Benchmark for RbZn4P3 (P4/mmm)

### Volume
| source | value | notes |
|---|---|---|
| r²SCAN+rVV10 | 20.2 Å³/atom | calculated |
| r²SCANh | 20.65 Å³/atom | calculated |
| PBE | 21.24 Å³/atom | calculated |
| LAK | 21.27 Å³/atom | calculated |
| HSE06 | 21.1 Å³/atom | calculated |
| r2SCAN | 20.62 Å³/atom | calculated |
| lab | 20.74 Å³/atom | 200 K, diffraction |